First-principles data

compound; space group; case; experiment; theory; remark; result
hexagonal AlCu; P-6m2; (0001) in-plane biaxial strain of +2.4%, no out-of-plane cell relaxation; -; SevenNet-l3i5 (machine-learned potential); -; "energy relative to the unstrained cell 11.77 meV/atom; mean in-plane stress, positive in tension 5.388 GPa"
tetragonal HfSnSi2O8; I-4m2; -1.5% (001) biaxial strain; -; PBE0@PBE; -; computed band gap 5.73 eV
tetragonal NaScTe2; I4/mcm; -; -; PBE; -; mean electron mass 0.61 m_e
TaNbMo2P4; Amm2; -1.5% biaxial strain in the (001) plane; -; MACE-MPA-0 (machine-learned potential); -; "energy relative to the unstrained cell 9.109 meV/atom; mean in-plane stress, positive in tension -6.700 GPa"
SiGe3S8; C2; -; -; SevenNet-l3i5 (machine-learned potential); -; volume 24.4 Å³/atom
delafossite AuAlO2; R-3m; -; -; PBE; -; "density 9.264 g/cm³; mean distance to the nearest neighbour 1.989 Å; lattice constant a 2.932 Å; lattice constant c 18.48 Å; mean distance from the Au site to its 2 nearest neighbours 2.132 Å"
rocksalt InP; Fm-3m; -; InP (F-43m): formation enthalpy = -88.7 kJ/mol, or -0.46 eV/atom (298 K); LDA; -; energy of formation -0.04 eV/atom
orthorhombic Hf2ZrNbO8; Amm2; [001]–[010] shear strain: +3%; -; PBEsol; doubtful; density of states within about 0.4 eV of the Fermi level 0.302 states/eV per atom
cubic Fe2CoNi; Fm-3m; at 12 GPa; -; EAM (force field); -; volume 10.7 Å³/atom
hexagonal TaZn2; P63/mmc; -1% (0001) biaxial strain; -; PBE; -; volume 14.8 Å³/atom
trigonal YSc2N3; P-3m1; -; -; PW91; doubtful: it includes the strain energy of another functional's geometry; energy of formation -1.86 eV/atom
trigonal Ge3SSeTe; P3m1; -; -; PBE; -; mean electron mass 0.35 m_e
orthorhombic Li3PS2Se2; Fmm2; -; -; r2SCAN; -; volume 21.1 Å³/atom
PdCo2; Immm; -; -; PBEsol; -; volume 11.9 Å³/atom
zincblende BeSe; F-43m; +2% strain along the [110] axis, no transverse cell relaxation; -; LDA; -; "energy relative to the unstrained cell 3.112 meV/atom; uniaxial stress, positive in tension 3.170 GPa"
tetragonal TiSi3O8; I-42d; atomic ordering with I-4 symmetry; -; RPBE; -; computed band gap 4.16 eV
vacancy-ordered double perovskite K2SnCl6; Fm-3m; -; formation enthalpy = -1518 kJ/mol (single crystal, 298 K); SevenNet-0 (machine-learned potential); -; energy of formation -1.55 eV/atom
rhombohedral ZrSiC2; R3m; -; -; SevenNet-l3i5 (machine-learned potential); doubtful: the cell is unstable against strain in DFT; "elastic constant C44 27.18 GPa; Poisson's ratio (Hill average) 0.348; longitudinal speed of sound in a polycrystal 7.149 km/s; transverse speed of sound in a polycrystal 3.449 km/s; elastic Debye temperature 479.9 K"
GaAlO3; Cm; -; -; PBEsol; -; "lattice constant a 12.04 Å; lattice constant b 2.984 Å; lattice constant c 5.740 Å; density 4.800 g/cm³; mean distance to the nearest neighbour 1.828 Å; β of the conventional cell 103.9 °"
tetragonal La2RuAlO6; P4/mmm; at 9 GPa; -; PBEsol; -; "lattice constant a 3.807 Å; lattice constant c 7.596 Å; density 7.569 g/cm³; mean distance to the nearest neighbour 2.032 Å; shortest distance from Al to its first shell of neighbours 1.818 Å; longest distance from Al to its first shell of neighbours 1.904 Å"
LiInBiCl; P-6m2; -; -; PBE; doubtful; density of states within about 0.2 eV of the Fermi level 0.890 states/eV per atom
trigonal GaAlAsSb; P3m1; +0.8% (0001) biaxial strain; -; PBE; -; "energy relative to the unstrained cell 1.288 meV/atom; mean in-plane stress, positive in tension 1.008 GPa"
hexagonal NdFeCuSi3; P-6m2; -; -; PBE; -; "density 6.421 g/cm³; mean distance to the nearest neighbour 2.527 Å; lattice constant a 5.177 Å; lattice constant c 3.876 Å; mean distance from the Cu site to its 6 nearest neighbours 2.468 Å"
tetragonal perovskite PbTiO3; -; uniaxially strained by +3% along [110]; -; MACE-MPA-0 (machine-learned potential); -; "energy relative to the unstrained cell 6.865 meV/atom; uniaxial stress, positive in tension 5.000 GPa"
orthorhombic TaVO5; Pmn21; +1.6% (010) biaxial strain; -; PBE; without LO-TO splitting; top optical phonon 931 cm-1
orthorhombic H2Mg2SiO5; Imm2; -1% (001) biaxial strain; -; r2SCAN; -; "longest distance from Si to its first shell of neighbours 1.639 Å; strain normal to the (001) plane 0.947 %"
monoclinic ordered Mg0.25Zn0.75O; Cm; uniaxially strained by +1% along [001]; Mg0.25Zn0.75O (alloy, P63mc): band gap = 3.83 eV (film, optical absorption); PBEsol; -; computed band gap 1.21 eV
NbMoReWS8; Pmm2; +1% biaxial strain in the (010) plane; -; r²SCAN+D3(BJ); -; "density of states within about 0.4 eV of the Fermi level 0.317 states/eV per atom; energy relative to the unstrained cell 2.643 meV/atom; mean in-plane stress, positive in tension 2.536 GPa"
fcc Ni; -; -2.25% strain along the [110] axis, no transverse cell relaxation; unstrained Ni (Fm-3m): ordered moment = 0.62 μB (for Ni, neutron scattering); r2SCAN; -; "density of states within about 0.2 eV of the Fermi level 1.254 states/eV per atom; mean Fermi velocity 3.500 10⁵ m/s; spin polarisation near the Fermi level -77.20 %; largest spin moment on one atom 0.708 μB"
cubic HgTe; F-43m; -; HgTe (zinc blende, F-43m): highest zone-centre phonon = 116 cm⁻¹ (film, 1.5 K, resonant Raman scattering); AM05; without LO-TO splitting; top optical phonon 105 cm-1
HgZnS2; P2; -; -; PBEsol; -; volume 19.8 Å³/atom
orthorhombic NiAg; Cmmm; -; -; r²SCAN+rVV10; -; net moment 0.22 μB/atom